Calculated properties

compound, symmetry, case, method, result, measured
NaSn2As2, "R-3m, No. 166", -, rev-vdW-DF2, net magnetization 0.00 μB per atom, -
YMn2O4, "P21/m, No. 11", -, DFT-r2SCAN, net magnetization 0.00 μB per atom, -
LiNiF3, "P1, No. 1", -, r2SCAN+rVV10, average volume per atom 9.9 Å^3/atom, -
Co2GaAl4, C2/m, -, DFT-r2SCAN, E_form -0.34 eV per atom, -
VC, P63/mmc, -, DFT-r2SCAN, average volume per atom 8.9 Å^3/atom, VC (Fm-3m): volume 9.14 Å³/atom (diffraction)
MoFe3GaAl, "P4/nmm, No. 129", -, DFT-r2SCAN, E_form -0.06 eV per atom, -
MnV2O7, C2, element: Mn, PBEsol+U+V, average linear-response Hubbard U 8.06 eV; metal–ligand Hubbard ⟨V⟩ (LR) 1.66 eV; d character of the VBM (PBEsol+U+V) 3 %, -
CsKPa2Se6, P-6m2, -, DFT-HSE06, calculated Eg^dir 1.32 eV, -
CrIr2Pt, "P3121, No. 152", -, DFT-r2SCAN, average volume per atom 14.1 Å^3/atom, -
LiMgH2(BH4), P-42m, -, DFT-r2SCAN, average volume per atom 9.3 Å^3/atom, -
PbF2 (lead difluoride), "P-62m, No. 189", -, G0W0 with spin-orbit coupling, calculated VBM–CBM gap 5.17 eV, "PbF2 (CaF2 type, Fm-3m): band gap 5.0 eV (approximate)"
EuAuSb, "P63/mmc, No. 194", -, DFT-r2SCAN, max. atomic moment 6.91 μ_B; spontaneous magnetization 1.01 T; unsigned degree of spin polarisation at EF 79 %; ferromagnetic stabilization energy relative to the lowest competing magnetic order 5 meV per magnetic atom, "saturation moment per atom 2.273 μB (single crystal, in a saturating field, in the basal plane, Isothermal magnetization at 2 K)"